Calculated properties

formula, symmetry, system, method, remark, result
rubidium tetrafluoromanganate(II), I4/mmm, -, r2SCAN+U, -, shear modulus μ 19 GPa; Young's modulus of elasticity 51 GPa
MgCu2Ge2, I4/mmm, (112) surface, r²SCAN, -, γ_surf 0.81 J/m2
MgGa2Se2S2, R-3m, -, HSE06+D3, -, formation enthalpy -1.04 eV per atom
VGe, P213, (210) surface, r²SCAN, -, work function 4.47 eV
strontium yttrium hafnium oxide (Sr2Y2Hf2O9), P-3c1, site: Sr, an estimate of Ce³⁺'s light (PBEsol ΔSCF and a learned potential's force constants), -, "predicted Stokes shift ΔS of the Ce³⁺ activator 0.88 eV; est. emission FWHM per band (Ce³⁺ doublet, 300 K) 383 meV"
W6Fe7 mu phase(01-12) surface, -, -, r²SCAN, -, work function 4.54 eV
indium antimonate, Cmmm, -, r²SCAN, -, shear modulus μ 84 GPa; Young's modulus of elasticity 219 GPa
LiTi16Fe15 intermetallic, Fm-3m, -, r²SCAN, -, volume 12.7 Å³/atom
LaNb3O9, P21/m, -, HSE06, -, formation enthalpy -2.91 eV per atom
CuAu-ordered GaAlAs2, P-4m2, -, DD-r2SCANH with spin-orbit coupling, -, calculated band gap 1.84 eV
GaAlAsP, R3m, -, r2SCAN+rVV10, -, density ρ 3.93 g cm⁻³; energy relative to competing phases 32 meV atom⁻¹; cohesion energy 3.90 eV per atom
ZnNiSi2O6, C2/c, -, HSE06, -, "calculated smallest direct band-gap energy Eg,dir 5.28 eV; density ρ 4.21 g cm⁻³; energy relative to competing phases 28 meV atom⁻¹"
Cs16Ag8LaSc7Br48, Fm-3m, -, r²SCAN, -, largest principal effective mass of holes 0.94 m₀; VB1–VB2 splitting at the VBM 0.00 eV; minimum splitting between the top two valence bands near the VBM 0.00 eV; absolute VBM offset between spin channels 0.00 eV
beta-hafnium molybdate, -, -, HSE06, -, "minimum direct CB1–CB2 splitting near the CBM (HSE06, up to 5 eV) 0.28 eV"
Ho12Si5S28, P1, -, HSE06, 4f moments left out, net magnetic moment μ 0.00 Bohr magnetons per atom
Y2Pd5Zn5 intermetallic, Pmmm, -, r²SCAN, -, volume 17.0 Å³/atom
iron gallium nitride (Fe6Ga2N), P4/mmm, -, r²SCAN, -, largest atomic magnetic moment 2.72 μ_B; spontaneous magnetization 0.62 T; magnitude of the spin polarisation P at the Fermi energy 11 %; E(lowest non-FM order) − E(FM) -31 meV per magnetic atom
manganese iron arsenide (MnFeAs), P-62m, -, r²SCAN, -, density ρ 7.27 g cm⁻³; energy relative to competing phases 89 meV atom⁻¹; cohesion energy 3.79 eV per atom; DOS at the Fermi level 0.40 per eV per atom
ScCoAl5, P4/mmm, -, r²SCAN, -, density ρ 3.55 g cm⁻³; energy relative to competing phases -4 meV atom⁻¹; cohesion energy 4.29 eV per atom; DOS at the Fermi level 0.30 per eV per atom
wurtzite-stannite Cu2CdSiS4(010) surface, -, sites: 1, "RPA, on RPBE's structures", -, ΔE_H* (RPA) 1.55 eV
LaAg2Bi2 intermetallic, Cmcm, -, r²SCAN, -, shear modulus μ 27 GPa; Young's modulus of elasticity 70 GPa
Al7BN8, Cm, interstitial Ar, "r2SCAN, against HSE06's band edges", -, "defect donor level below the conduction band edge 2.60 eV; acceptor energy level EA measured from the top of the valence band 3.85 eV; deepest defect transition level, from the nearer of the VBM and CBM 2.49 eV"
monoclinic cupric oxide, C2/c, -, r2SCAN+U, -, net magnetic moment μ 0.00 Bohr magnetons per atom
Sc2Co3Si, P63/mmc, -, r2SCAN+rVV10, -, elongation of the equilibrium crystal shape 1; flatness of the Wulff construction 1.09; Wulff-shape surface energy Σγ_hkl A_hkl/ΣA_hkl 2.252 J/m2; E_f of a 5 nm nanoparticle -0.285 eV per atom; ECS sphericity 0.97